{"compound": "CsTl4Sb2", "space_group": "Cmmm", "method": "r2SCAN+rVV10", "shear modulus [GPa]": 8, "Young's modulus [GPa]": 22}
{"compound": "AgCu2SbS4", "space_group": "I-4", "system": "(103) surface", "method": "r2SCAN+rVV10", "surface energy [J/m²]": 0.52}
{"compound": "Al7Pt4Ca3", "space_group": "C2/m, No. 12", "method": "r2SCAN", "width of the hyperbolic range of photon energy [eV]": 0.00, "chroma C*": 2, "lightness L*": 83, "redness a*": 1, "yellowness b*": 2, "least plasma energy over polarisations [eV]": 2.68}
{"compound": "Sb2TeSe2", "space_group": "Pnma, No. 62", "method": "DD-r2SCANH with spin-orbit coupling", "theoretical band gap [eV]": 0.82}
{"compound": "AlB2-type niobium diboride", "space_group": "P6/mmm, No. 191", "system": "(11-22)-oriented surface", "expt.": "NbB2 (P6/mmm): work function 3.65 eV (probably effective work function, type uncertain, thermionic emission)", "method": "r2SCAN", "work function [eV]": 4.32}
{"compound": "Rh2Se3", "space_group": "R-3m, No. 166", "method": "r2SCAN+rVV10", "plasma frequency along a [eV]": 2.88, "plasma frequency along b [eV]": 2.88, "plasma frequency along c [eV]": 2.34, "highest plasma frequency of any direction [eV]": 2.88}
{"compound": "IrSr4O6", "space_group": "R-3c, No. 167", "method": "r2SCAN", "density [g/cm³]": 6.51, "energy above competing phases [meV/atom]": -22, "cohesive energy [eV/atom]": 5.35}
{"compound": "chalcopyrite AgGaS2", "space_group": "I-42d", "expt.": "band gap 2.62 eV (298 K), band gap 2.69 eV (chalcopyrite, 300 K, direct), density 4.69 g/cm³ (single crystal, 298 K, X-ray diffraction)", "method": "HSE06", "theoretical least direct gap [eV]": 2.23, "theoretical band gap with spin-orbit coupling [eV]": 2.22, "density [g/cm³]": 4.61, "energy above competing phases [meV/atom]": -91}
{"compound": "ZnAl4As4Se", "space_group": "R3m", "method": "r2SCAN", "bulk modulus [GPa]": 73}
{"compound": "spinel zinc gallium oxide", "space_group": "Fd-3m, No. 227", "system": "temperature: 300, grain: 10", "expt.": "thermal conductivity 22.1 W/(m K) (single crystal, 295 K, laser flash diffusivity)", "method": "HSE06", "lattice thermal conductivity in its best direction at 300 K by the Boltzmann equation in HSE06 [W/(m K)]": 23.42, "mean lattice thermal conductivity with one isotope of each element at 300 K by the Boltzmann equation in HSE06 [W/(m K)]": 23.78, "share of the heat-carrying phonons' scattering that is by four-phonon collisions at 300 K by the Boltzmann equation in HSE06 [%]": 3.8, "free path beyond which half of the heat is carried at 300 K by the Boltzmann equation in HSE06 [nm]": 182.2, "lattice thermal conductivity along a at 300 K by the Boltzmann equation in HSE06 [W/(m K)]": 23.42, "lattice thermal conductivity along b at 300 K by the Boltzmann equation in HSE06 [W/(m K)]": 23.42}
{"compound": "LiTiHAs2O8", "space_group": "Pc, No. 7", "system": "temperature: 300", "method": "Boltzmann equation in PET-MAD, on a structure that the potential relaxed and DFT didn't", "mean lattice thermal conductivity at 300 K by the Boltzmann equation in a learned potential [W/(m K)]": 1.91, "lattice thermal conductivity in its best direction at 300 K by the Boltzmann equation in a learned potential [W/(m K)]": 2.21, "lattice thermal conductivity in its worst direction at 300 K by the Boltzmann equation in a learned potential [W/(m K)]": 1.70, "ratio of the best direction's lattice thermal conductivity to the worst's at 300 K by the Boltzmann equation in a learned potential": 1.30, "mean lattice thermal conductivity with one isotope of each element at 300 K by the Boltzmann equation in a learned potential [W/(m K)]": 1.92, "mean width of the phonons, as a share of their frequency, at 300 K by the Boltzmann equation in a learned potential [%]": 4.60}
{"compound": "ZnRh2O4", "space_group": "Fd-3m", "method": "r2SCAN", "energy of formation [eV per atom]": -1.15}
{"compound": "InScSe3", "space_group": "Cmc2_1, No. 36", "method": "HSE06+D3", "energy of formation [eV per atom]": -1.28}
{"compound": "Sr2P2Se6", "space_group": "P2_1/c, No. 14", "expt.": "volume 26.68 Å³/atom (diffraction)", "method": "r2SCAN", "volume [Å³ per atom]": 27.4}
{"compound": "defect chalcopyrite CdGa2Se4", "space_group": "I-4", "system": "(102) surface", "method": "r2SCAN", "surface energy [J/m²]": 0.50}
{"compound": "Bi2BaO6", "space_group": "P-31m, No. 162", "method": "r2SCAN", "density [g/cm³]": 6.86, "energy above competing phases [meV/atom]": -9, "cohesive energy [eV/atom]": 4.10}
{"compound": "Hf2ZrGeO8", "space_group": "I-42m", "method": "r2SCAN", "static permittivity": 23.3}
{"compound": "Mg2OSe", "space_group": "Pmmn, No. 59", "method": "HSE06", "net moment [μB per atom]": 0.00}
{"compound": "HfV2O7", "space_group": "Pa-3", "method": "HSE06", "energy of formation [eV per atom]": -2.82}
{"compound": "Cr2YLaO8", "space_group": "I-4m2, No. 119", "method": "r2SCAN+U", "largest atomic moment [μB]": 0.84, "magnetisation [T]": 0.14, "lead of parallel spins over the best other order [meV per magnetic atom]": 4}
{"compound": "Sr3SbN", "space_group": "P6_3/mmc, No. 194", "system": "wavelength: 980, thickness: 1500, diameter: 30, bias: 3, gap: HSE06, bands: semilocal", "method": "HSE06, with r2SCAN's spin-orbit correction", "theoretical band gap in the photodiode [eV]": 1.48}
{"compound": "Sr5Cu2O8", "space_group": "I4/mmm", "method": "r2SCAN+U", "net moment [μB per atom]": 0.00}
{"compound": "FeCaSi4O10", "space_group": "P4/ncc, No. 130", "method": "r2SCAN+U", "remark": "the magnetic order is undecided", "largest atomic moment [μB]": 3.45, "magnetisation [T]": 0.22, "lead of parallel spins over the best other order [meV per magnetic atom]": 0.0}
{"compound": "ZnAg2SiO4", "space_group": "Pc, No. 7", "method": "HISS", "theoretical band gap by HISS [eV]": 3.11, "theoretical excess of the least direct gap over the band gap by HISS [eV]": 0.09}
{"compound": "high-temperature barium metasilicate", "method": "r2SCAN", "bulk modulus [GPa]": 61}
{"compound": "MnEuSbF", "space_group": "P4/nmm, No. 129", "system": "temperature: 300", "method": "HSE06", "share of the heat-carrying phonons' scattering that is by four-phonon collisions at 300 K by the Boltzmann equation in HSE06 [%]": 10.3, "free path beyond which half of the heat is carried at 300 K by the Boltzmann equation in HSE06 [nm]": 16.0}
{"compound": "ullmannite-type IrSbSe", "system": "temperature: 300, mass of: Ir, mass: 102.9", "method": "Boltzmann equation in r2SCAN+rVV10, with Ir's mass set to 102.9", "mean lattice thermal conductivity at 300 K by the Boltzmann equation in r2SCAN, with one element's mass changed [W/(m K)]": 20.78, "lattice thermal conductivity in its best direction at 300 K by the Boltzmann equation in r2SCAN, with one element's mass changed [W/(m K)]": 20.78, "lattice thermal conductivity in its worst direction at 300 K by the Boltzmann equation in r2SCAN, with one element's mass changed [W/(m K)]": 20.78, "ratio of the best direction's lattice thermal conductivity to the worst's at 300 K by the Boltzmann equation in r2SCAN, with one element's mass changed": 1.00, "mean lattice thermal conductivity with one isotope of each element at 300 K by the Boltzmann equation in r2SCAN, with one element's mass changed [W/(m K)]": 22.11, "mean width of the phonons, as a share of their frequency, at 300 K by the Boltzmann equation in r2SCAN, with one element's mass changed [%]": 0.19}
{"compound": "PtNb2Te6", "space_group": "C2/m, No. 12", "method": "r2SCAN+rVV10", "volume [Å³ per atom]": 27.3}
{"compound": "InNaGeSe4", "space_group": "I-4, No. 82", "method": "r2SCAN+rVV10", "theoretical band gap [eV]": 2.18}
{"compound": "Sn2CuTb", "space_group": "P4/nmm, No. 129", "method": "r2SCAN, with independent particles", "film's extinction coefficient k at 193 nm": 2.20, "film's refractive index n at 193 nm": 1.26, "thickness for an optical density of 3 at 193 nm [nm]": 50}
{"compound": "fcc palladium", "method": "phonons alone in PBEsol, at 300 K", "mean free path of electrons at 300 K [nm]": 7.7}
{"compound": "AuRbS", "space_group": "Cmcm, No. 63", "method": "HSE06", "theoretical band gap [eV]": 2.88}